Computed values

compound & symmetry & lab value & method & result \\
\hline
orthorhombic MnSeO₄ (manganese selenate) & Cmcm, orthorhombic & MnSeO4 (Pnma): volume 13.39 Å³/atom (diffraction) & r²SCAN+U & average volume per atom 13.2 Å^3/atom \\
tetragonal GdRh₂GeSi & P4/mmm, tetragonal & - & r²SCAN & ρ 9.06 g/cm³; energy above the convex hull of competing phases -2 meV/atom; crystal binding energy relative to isolated atoms 5.75 eV per atom; DOS at the Fermi level 0.29 per eV per atom \\